DFT results

rhombohedral ordered Cd$_{0.5}$Mg$_{0.5}$S (R3m, no. 160); MACE-MPA-0 (machine-learned potential); energy of formation: -1.03 eV per atom
Fe (Fm-3m); PET-OMat-S (machine-learned potential); longitudinal speed of sound in a polycrystal: 5.170 km/s; transverse speed of sound in a polycrystal: 3.331 km/s; elastic Debye temperature: 499.9 K [observed: Fe (Im-3m): transverse speed of sound = 3220 m/s, Debye temperature = 453 K (calorimetric, fitted to heat capacity curve); Fe (phase not stated): longitudinal speed of sound = 5950 m/s, or 5.95 km/s (polycrystal, 293 K, isotropic, unbounded solid)]
tetragonal O$_6$ReW (P4/mmm, no. 123); r²SCAN; density of states within about 0.2 eV of the Fermi level: 0.177 states/eV per atom
orthorhombic HfSi$_4$Ta$_3$ (Pmmm, no. 47); GGA-PBEsol; density of states within about 0.2 eV of the Fermi level: 0.419 states/eV per atom
NiAs-type NiBi (P63/mmc), -2% uniaxial strain along [0001]; r²SCAN; volume: 19.1 Å³ per atom
monoclinic Cd$_3$Cu$_2$O$_8$Sn$_3$ (C2, no. 5); GGA-PBEsol; energy of formation: -0.99 eV per atom
Lu2CoSn4 (Cmcm); GGA-PBE; net moment: 0.00 μB per atom
PdFePt3Ni3 (P-4m2); GGA-PBE; density: 14.21 g/cm³; mean distance to the nearest neighbour: 2.601 Å; lattice constant a: 3.784 Å; lattice constant c: 7.536 Å; mean distance from the Pd site to its 12 nearest neighbours: 2.736 Å
B2NP (P-6m2); LDA; lowest optical phonon at the zone centre (negative if imaginary): -306.9 cm⁻¹
monoclinic Hf$_2$N$_4$TiZr (P2/m, no. 10); GGA-PBEsol; energy of formation: -1.89 eV per atom
tetragonal AlGeNi$_6$ (P4/mmm, no. 123), shear strain of +1.2% between the [001] and [110] directions; GGA-PBE; mean distance to the nearest neighbour: 2.515 Å; shortest distance from Ge to its first shell of neighbours: 2.515 Å; longest distance from Ge to its first shell of neighbours: 2.539 Å
zinc blende CdTe (F$\bar{4}$3m, no. 216); LDA; bulk modulus: 47 GPa [observed: bulk modulus = 42 GPa (zincblende)]
simple cubic Sb; MS2; mean Fermi velocity: 15.59 10⁵ m/s
orthorhombic tridymite (O$_2$Si) (C222$_1$, no. 20), +1.5% uniaxial strain parallel to [010]; SevenNet-0+D3(BJ) (machine-learned potential); energy relative to the unstrained cell: 0.759 meV/atom; uniaxial stress, positive in tension: 1.129 GPa
monoclinic ordered Ge$_{1.5}$Si$_{1.5}$N$_4$ (C2, no. 5); LDA; mean electron mass: 0.39 electron masses
orthorhombic CN$_2$NbZr$_2$ (Immm, no. 71); GGA-PBE; density: 7.331 g/cm³; mean distance to the nearest neighbour: 2.263 Å; lattice constant a: 3.243 Å; lattice constant b: 4.527 Å; lattice constant c: 9.733 Å; mean distance from the Nb site to its 6 nearest neighbours: 2.278 Å
hexagonal AsC$_2$ClMn$_4$ (P$\bar{6}$m2, no. 187); r²SCAN; net moment: 1.36 μB per atom
NaCl-type GaSb; GGA-PBEsol; density: 6.880 g/cm³; mean distance to the nearest neighbour: 2.848 Å; lattice constant a: 5.697 Å; shortest distance from Ga to another atom: 2.848 Å [observed: GaSb (zincblende, F-43m): density = 5.6 g/cm³ (300 K)]
CsCl-type LuMg; GGA-PBE; volume: 25.8 Å³ per atom [observed: volume = 25.89 Å³/atom (diffraction)]
hexagonal C$_2$TeZn$_5$ (P$\bar{6}$2m, no. 189), -3% biaxial (0001) strain at constant perpendicular cell length; MACE-MPA-0+D3(BJ) (machine-learned potential); energy relative to the unstrained cell: 11.50 meV/atom; mean in-plane stress, positive in tension: -3.957 GPa
rhombohedral AgHf$_2$IrSn$_2$ (R3m, no. 160), uniaxial [1$\bar{1}$00] strain of +1.6%, laterally clamped; GGA-PBE; calculated smallest direct gap: 1.224 eV
ReMo$_3$S$_4$Se$_4$ (P3m1), biaxially strained by +2% in the (0001) plane, cell otherwise fixed; PBE+D3(BJ); mean distance to the nearest neighbour: 2.451 Å; shortest distance from S to its first shell of neighbours: 2.376 Å; longest distance from S to its first shell of neighbours: 2.421 Å
rhombohedral InLiO$_2$ (R$\bar{3}$m, no. 166); MACE-MPA-0 (machine-learned potential); volume: 14.0 Å³ per atom
monoclinic LaO$_3$Sc (C2/m, no. 12), under an applied pressure of 6 GPa; CHGNet 0.3.0 (machine-learned potential); volume: 13.6 Å³ per atom [observed: LaO3Sc (Pnma) at ambient pressure: volume = 13.31 Å³/atom (diffraction)]
tetragonal Co$_3$Mn$_3$Sn$_2$ (P$\bar{4}$m2, no. 115), -2.4% equibiaxial strain in (001); GGA-PBEsol; volume: 13.0 Å³ per atom
orthorhombic CGe$_2$Si$_2$Sn (Imm2, no. 44), -1.2% equibiaxial strain in (001); GGA-PBEsol; lattice constant a: 3.573 Å; lattice constant b: 3.790 Å; lattice constant c: 16.64 Å; density: 4.894 g/cm³; mean distance to the nearest neighbour: 2.214 Å; shortest distance from Si to its first shell of neighbours: 2.015 Å
orthorhombic Mg$_3$O$_9$SnZr$_2$ (Cmmm, no. 65), under an applied pressure of 12 GPa; r²SCAN; mean electron mass: 0.38 electron masses
InGa3Al2N6 (Cm), +1.5% biaxial strain in the (001) plane; GGA-PBE; hole mass (harmonic mean over directions): 0.565 m_e; energy relative to the unstrained cell: 5.987 meV/atom; mean in-plane stress, positive in tension: 5.309 GPa
rhombohedral AlLaO$_6$Sc$_2$ (R3, no. 146), under an applied pressure of 3 GPa; GGA-PBE; lattice constant a: 5.395 Å; lattice constant c: 14.32 Å; density: 4.856 g/cm³; mean distance to the nearest neighbour: 2.023 Å; shortest distance from Al to its first shell of neighbours: 1.955 Å; longest distance from Al to its first shell of neighbours: 2.005 Å
cubic Ba$_2$O$_6$TeZn (Fm$\bar{3}$m, no. 225), +2% equibiaxial strain in (001); BLYP; calculated band gap: 0.66 eV [observed: unstrained Ba2O6TeZn (12-layer polytype, R-3m): band gap = 3.52 eV (powder, UV-visible absorption)]
rhombohedral AgCrSeTe (R3m, no. 160), under an applied pressure of 4 GPa; GGA-PBEsol; volume: 21.9 Å³ per atom
orthorhombic Ag$_2$Cu$_7$NiPt$_2$ (Pmmm, no. 47), -3.6% equibiaxial strain in (001); SevenNet-0 (machine-learned potential); volume: 13.0 Å³ per atom